Simulation summary

SrAuGa2Sn in Imm2; GGA-PBEsol; heat of formation: -0.54 eV/atom
Ni12P5 in P-1, neutral Ni-on-P antisite (10-fold site), 34-atom cell; r²SCAN; density of states N(E) averaged over approximately EF ± 0.4 eV: 0.628 states/eV per atom
BaGa(100) in I4/mmm, #139, d_slab = 3.7 Å; LDA; theoretical bandgap: 0.00 eV
TiS3 in Cmcm, #63, two-dimensional crystal, 2 monolayers; revTPSS (remark: doubtful: the gap is so narrow that the bands may be inverted); hole effective mass (harmonic mean over directions): 0.480 m_e
La4Po3Te in Pm-3m, #221; GGA-PBEsol; mean atomic volume: 34.4 Å³/atom
KHO in P21/c, #14; r²SCAN; lattice parameter along the a axis: 5.605 Å; unit cell dimension b: 3.966 Å; lattice parameter c: 7.843 Å; mass density: 2.286 g/cc; average nearest-neighbor distance ⟨dNN⟩: 1.538 Å; β angle of the conventional unit cell: 110.8 degrees; vs observed: a = 5.947 Å (77 K, neutron powder diffraction, on the paper's own axes); KHO (P21/m): density 2.06 g/cm³ (298 K)
Hf3NbRh12 in Im-3m, #229; GGA-PBEsol; mean atomic volume: 14.6 Å³/atom
Mg4NiZn in Fmmm, #69, Ga-on-Zn substitution (Ga_Zn), sublattice concentration 1/4; PET-OMAD-S (machine-learned potential); substitution energy: -0.28 eV
In8TeS2Se5 in P3m1, #156, P-on-S substitution (P_S) (site 1 of 2), sublattice concentration 1/6; r2SCAN+D3(BJ) (remark: doubtful); total magnetization of the cell: 0.125 μB; largest local magnetic moment (spin contribution): 0.048 μB
MgZnS2(010) in Pmc21, #26, d_slab = 6.8 Å; PBEsol+D3 (remark: doubtful: it includes the strain energy of another functional's geometry); E_surf: 0.79 J/m^2
TaWMo2N4 in C2; rev-vdW-DF2; density of states N(E) averaged over approximately EF ± 0.4 eV: 0.521 states/eV per atom
MgZnO2(100) in Pna21, #33, d_slab = 5.7 Å; r²SCAN; ionization potential: 5.85 eV
Ir3RhSn2 in Pmn21; HSE; heat of formation: -0.20 eV/atom
InTe in C2/m, #12, Sn-on-In substitution (Sn_In) (site 2 of 3), sublattice concentration 1/18; rVV10; theoretical energy gap between occupied and unoccupied states: 0.000 eV
Cs2ZrSe3 in Cmcm, neutral Zr vacancy, 24-atom cell; HSE; mean outward displacement of first-shell atoms from the defect site: -0.262 Å; maximum change in position of a host atom: 1.466 Å
RhPt2Zn(100) in I4/mmm, #139, d_slab = 7.7 Å; WC; density of states N(E) averaged over approximately EF ± 0.2 eV: 1.031 states/eV per atom; largest local magnetic moment (spin contribution): 0.001 μB
Pb2Mg2As2O8ClF in C2, #5; HSE (remark: doubtful: the cell and its end members may not have kept one structure); excess enthalpy over a mechanical mixture of C2/c PbMgAsO4F and C2/c PbMgAsO4Cl: 10.61 meV per atom
LaRhPdIn2(100) in P4/nmm, #129, d_slab = 9.1 Å; vdW-DF3-opt1; work function Φ: 3.97 eV
EuNiGe3 in I4mm, neutral Ni vacancy, 25-atom cell; GGA-PBEsol; mean outward displacement of first-shell atoms from the defect site: -0.132 Å; maximum change in position of a host atom: 0.162 Å
CdHg2ZnS4 in P3m1; HSE; theoretical bandgap: 1.13 eV
TiCu2Al in P63/mmc, (10-10) surface, 3.5 Å film; optPBE-vdW; work function Φ: 4.06 eV
PtNi2Cu5 in I4/mmm, (100) surface, 7.2 Å film; HSE (remark: doubtful: it includes the strain energy of another functional's geometry); E_surf: 1.69 J/m^2
Ba2PtAl in R3m, #160; HSEsol (remark: doubtful); average vF: 3.402 10⁵ m/s
In2Te3(10-11) in R-3c, #167, d_slab = 9.2 Å; GGA-PBEsol; ionization potential: 5.35 eV
SrAs2O6(10-11) in P63/mcm, #193, d_slab = 7.9 Å; GGA-PBEsol; E_surf: 0.81 J/m^2
YbCu4Cd in F-43m, #216, neutral Yb antisite on the Cd site (Yb_Cd), 24-atom host supercell; LDA (remark: doubtful); density of states N(E) averaged over approximately EF ± 0.4 eV: 0.421 states/eV per atom
In4Se3S in Pm, sheet, 2 layers; GW (G0W0 from r2SCAN); theoretical bandgap: 2.42 eV
Pd6Ag5Bi(010) in Cmmm, #65, d_slab = 18.7 Å; GGA-PBEsol; work function Φ: 4.81 eV
TiPt2Cu in I4/mmm; PET-OMat-S (machine-learned potential); heat of formation: -0.76 eV/atom
Hf3Si2 in P4/mbm, Bi substituting for Si, 1 in 12; r²SCAN; lattice parameter along the a axis: 7.061 Å; lattice parameter c: 3.690 Å; mean distance between the dopant and its 9 nearest neighbours: 2.874 Å; volume change per atom: 2.570 %
Sc3Rh2 in P-3m1, #164; OFR2 (remark: doubtful: it includes the strain energy of another functional's geometry); heat of formation: -0.75 eV/atom
FeAs4(001) in C2/m, #12, d_slab = 13.9 Å; GGA-PBEsol; E_surf: 1.27 J/m^2